Computed values

Task: estimate the PET-OMat-S (machine-learned potential) result for HfZrTi2Si4 (Pmmm).
Answer: volume 16.4 Å³/atom

When Se (P3121) is measured, the volume is 27.10 Å³/atom (diffraction).
Q: What does PET-MAD-S 1.6+D3(BJ) (machine-learned potential) give for selenium (P3_121) (remark: doubtful: it relaxed to a cell whose proportions differ from the given one's by over 8%)?
A: The volume is 27.6 Å³/atom.

Task: estimate the GFN1-xTB (tight binding) result for Mo4SSe7 (Cm) (-1.6% uniaxial strain along [010]) (remark: doubtful: it relaxed to a cell whose proportions differ from the given one's by over 8%).
Answer: mean electron mass 0.95 m_e

Q: What does HSE06@PBE give for octalithium plumbate (R-3) (at 2.5 GPa)?
A: The calculated smallest direct gap is 4.384 eV.

Q: What does DFT (PBEsol) give for MnFeNi6 (P4/mmm)?
A: The lattice constant a is 3.499 Å, the lattice constant c is 7.005 Å, the density is 8.964 g/cm³, the mean distance to the nearest neighbour is 2.461 Å, the shortest distance from Mn to its first shell of neighbours is 2.474 Å and the longest distance from Mn to its first shell of neighbours is 2.495 Å.

Q: What does DFT-LDA give for TiZr2Ta5Si4 (Cmm2) (-2% uniaxial strain along [010])?
A: The calculated band gap is 0.00 eV.

Q: What does SevenNet-l3i5 (machine-learned potential) give for TiMoCoAl5 (P4/mmm) (+1.5% uniaxial strain along [100])?
A: The energy relative to the unstrained cell is 0.045 meV/atom and the uniaxial stress, positive in tension is 0.073 GPa.

Q: What does SevenNet-l3i5+D3(BJ) (machine-learned potential) give for In2SeS (P-6m2) (+2% biaxial strain in the (0001) plane)?
A: The volume is 28.8 Å³/atom.

Task: estimate the r2SCAN meta-GGA result for tetragonal perovskite potassium niobate (-2.25% uniaxial strain along [110], other dimensions held).
Answer: energy relative to the unstrained cell 7.076 meV/atom and uniaxial stress, positive in tension -7.898 GPa

Task: estimate the PET-MAD-S 1.6 (machine-learned potential) result for ZrSiC2 (Cm) (-3% uniaxial strain along [001]).
Answer: volume 12.0 Å³/atom

Task: estimate the DFT (PBE) result for AgCu2Bi (F-43m).
Answer: volume 18.1 Å³/atom

Q: What does B3LYP give for Al3PAsSb (P3m1)?
A: The calculated smallest direct gap is 1.931 eV.

Task: estimate the r2SCAN meta-GGA result for ZrSeTe (R3m) (on the lattice of MoSeTe).
Answer: density of states within about 0.2 eV of the Fermi level 0.820 states/eV per atom and mean Fermi velocity 3.382 10⁵ m/s

Q: What does DFT (PBE) give for GeSi5 (I-4m2)?
A: The volume is 21.0 Å³/atom.

Q: What does PBE+SOC give for WMoTe4 (P-6m2)?
A: The hole mass (harmonic mean over directions) is 0.396 m_e.

Task: estimate the GFN1-xTB (tight binding) result for Ga5AlAs6 (R3).
Answer: volume 23.6 Å³/atom